DFT results

| Compound | Symmetry | Case | Functional | Result | experiment |
|---|---|---|---|---|---|
| LiZnP | F-43m | -2.25% uniaxial strain along [111] | GGA-PBEsol | a 5.658 angstrom; mass density 3.790 g/cm^3; mean nearest-neighbor separation 2.420 angstrom; minimum distance from Zn to its nearest neighbors 2.415 angstrom; longest Zn–X distance (X = first-shell neighbor) 2.462 angstrom; average lateral strain 0.416 % | unstrained LiZnP (antifluorite type, F-43m): a = 5.78 Å |
| ZrSiC2 | R3m | - | r²SCAN | a 3.309 angstrom; c-axis length 16.90 angstrom; mass density 4.456 g/cm^3; mean nearest-neighbor separation 1.973 angstrom; minimum distance from Si to its nearest neighbors 1.890 angstrom; longest Si–X distance (X = first-shell neighbor) 1.994 angstrom | - |
| cubic perovskite lithium barium fluoride | - | under 2 GPa | GGA-PBEsol | a 3.924 angstrom; mass density 5.533 g/cm^3; mean nearest-neighbor separation 2.124 angstrom; minimum distance from F to its nearest neighbors 1.962 angstrom; longest F–X distance (X = first-shell neighbor) 1.962 angstrom; volume change -2.362 % | LiBaF3 (Pm-3m) at ambient pressure: density 5.2 g/cm³; LiBaF3 (inverse cubic perovskite, Pm-3m) at ambient pressure: a = 3.996 Å (X-ray powder diffraction) |
| C15 TaV2 | Fd-3m | - | GGA-PBEsol | a 7.051 angstrom; mass density 10.72 g/cm^3; mean nearest-neighbor separation 2.636 angstrom; minimum distance from V to its nearest neighbors 2.493 angstrom; longest V–X distance (X = first-shell neighbor) 2.493 angstrom | a = 7.16 Å (MgCu2 type, neutron diffraction) |
| Ti3HfN2 | Amm2 | - | GGA-PBEsol | a 3.064 angstrom; lattice parameter b 6.946 angstrom; c-axis length 7.218 angstrom; mass density 7.568 g/cm^3; mean nearest-neighbor separation 2.089 angstrom | - |
| Al2GaP2Sb | P3m1 | +3% axial strain in the [0001] direction | GGA-PBEsol | a 3.993 angstrom; c-axis length 10.16 angstrom; mass density 3.639 g/cm^3; mean nearest-neighbor separation 2.433 angstrom; minimum distance from P to its nearest neighbors 2.386 angstrom; longest P–X distance (X = first-shell neighbor) 2.431 angstrom | - |
| fcc elemental silver | - | under 6 GPa | GGA-PBEsol | a 3.995 angstrom; mass density 11.24 g/cm^3; mean nearest-neighbor separation 2.825 angstrom; minimum distance from Ag to its nearest neighbors 2.825 angstrom; longest Ag–X distance (X = first-shell neighbor) 2.825 angstrom; volume change -4.348 % | Ag (cubic close-packed, Fm-3m) at ambient pressure: density 10.5 g/cm³; Ag (fcc, Fm-3m): a = 4.09 Å (in calcined multiphase oxide composite powder, XRD Rietveld refinement) |
| wurtzite aluminum nitride | - | - | GGA-PBEsol | a 3.115 angstrom; c-axis length 4.989 angstrom; mass density 3.248 g/cm^3; mean nearest-neighbor separation 1.893 angstrom; minimum distance from N to its nearest neighbors 1.893 angstrom; longest N–X distance (X = first-shell neighbor) 1.905 angstrom | a = 3.11, c = 4.979 Å (hexagonal), density 3230 kg/m³ (wurtzite, 300 K) |
| B19 IrW | Pmma | - | GGA-PBEsol | a 4.441 angstrom; lattice parameter b 2.756 angstrom; c-axis length 4.807 angstrom; mass density 21.22 g/cm^3; mean nearest-neighbor separation 2.712 angstrom; minimum distance from W to its nearest neighbors 2.712 angstrom | a = 4.452, b = 2.76, c = 4.811 Å (on the paper's own axes) |
| Sc2GaN3 | Immm | - | GGA-PBEsol | a 3.111 angstrom; lattice parameter b 4.467 angstrom; c-axis length 9.221 angstrom; mass density 5.226 g/cm^3; mean nearest-neighbor separation 2.169 angstrom | - |
| AlB2-type VB2 | P6/mmm | - | GGA-PBEsol | a 2.981 angstrom; c-axis length 2.988 angstrom; mass density 5.242 g/cm^3; mean nearest-neighbor separation 1.907 angstrom | a = 2.998, c = 3.056 Å (C32, V-rich), density 5.1 g/cm³ (hexagonal, X-ray) |
| 2H-silicon carbide | P6_3mc | (0001) in-plane biaxial strain of +0.8% | GGA-PBEsol | a 3.102 angstrom; c-axis length 5.042 angstrom; mass density 3.169 g/cm^3; mean nearest-neighbor separation 1.896 angstrom; minimum distance from C to its nearest neighbors 1.896 angstrom; longest C–X distance (X = first-shell neighbor) 1.900 angstrom | unstrained SiC (2H (wurtzite), P63mc): a = 3.08, c = 5.05 Å; unstrained SiC (2H wurtzite, P63mc): density 3.2 g/cm³ (single crystal, X-ray density, X-ray diffraction) |